Simulation summary

[DFT (PBEsol)] KRb3Pt2H4 (P-4m2, tetragonal), -1.6% strain applied along the [100] axis: static dielectric constant ε0 = 7.1
[PET-OMat-S (machine-learned potential)] PtNi3 (R-3m, rhombohedral): lowest zone-centre optic mode frequency (negative when imaginary) = 74.70 cm-1
[HSE06 hybrid DFT] L12 AgCu3 (Pm-3m, cubic), constrained to the PdCu3 lattice: D(E) averaged from about 0.2 eV below to about 0.2 eV above EF = 0.287 states/eV per atom
[Stillinger-Weber (force field)] Hg5SSeTe3 (R3m, rhombohedral): atomic volume = 30.6 Å^3/atom
[DFT (PBEsol)] MgCd2S3 (Immm, orthorhombic), strained +4.5% in shear between [010] and [001]: computed bandgap energy = 0.56 eV
[r2SCAN meta-GGA] Ta2WAl3 (R-3m), on the lattice of Hf2WAl3: c-axis resistivity scaling figure of merit (ρ0λ) = 14.02 10⁻¹⁶ Ω m²
[DFT (PBEsol)] In2Al3P4Sb (R3m), -1% biaxial strain in the (11-20) plane (remark: without LO-TO splitting): highest Γ-point phonon frequency = 445 cm-1
[r²SCAN+D3(BJ)] Hf2ZrSSe5 (P3m1, trigonal): formation enthalpy = -1.61 eV per atom
[r2SCAN meta-GGA] wakefieldite (YVO4): unit-cell parameter a = 7.128 Å, cell parameter along the c axis = 6.285 Å, ρ_calc = 4.240 g/cm^3, mean distance to the closest neighbouring atom = 1.806 Å, minimum first-shell distance around Y = 2.303 Å, longest Y bond length in the first coordination shell = 2.435 Å; vs measured: a = 7.12, c = 6.289 Å (diffraction), density = 4.22 g/cm³ (298 K)
[HISS] RuGa3 (P42/mnm): computed bandgap energy = 0.93 eV
[DFT (PBEsol)] Cd3Zn4Te7 (R3m) (remark: doubtful): mean clamped-ion dielectric constant = 9.174, mean phonon thermal conductivity κph at a temperature of 300 K = 4.359 W/m·K, κ_lat ⊥ c at 300 K = 4.668 W/m·K, lattice contribution to the c-axis thermal conductivity at 300 K = 3.743 W/m·K, isotropic average of the lattice thermal conductivity tensor at 300 K in the absence of isotopic disorder = 4.449 W/m·K, polarization-averaged long-wavelength refractive index = 3.029
[DD-RSH-CAM] CaHgO2 (P63/mmc): computed lowest direct band-gap energy E_dir = 5.151 eV
[r²SCAN+rVV10] AgPbAlTe3 (Cm, monoclinic): conduction-band effective mass = 0.40 mₑ
[PET-OMAD-S (machine-learned potential)] Ga3P2As (P3m1): atomic volume = 20.9 Å^3/atom
[PET-MAD-S 1.6 (machine-learned potential)] Rb2I2BrCl3 (R3m, rhombohedral): atomic volume = 34.9 Å^3/atom
[PET-OMAD-S (machine-learned potential)] AgAl (Cmme, orthorhombic): atomic volume = 16.1 Å^3/atom; vs measured: AgAl (R-3m): volume = 17.18 Å³/atom (diffraction)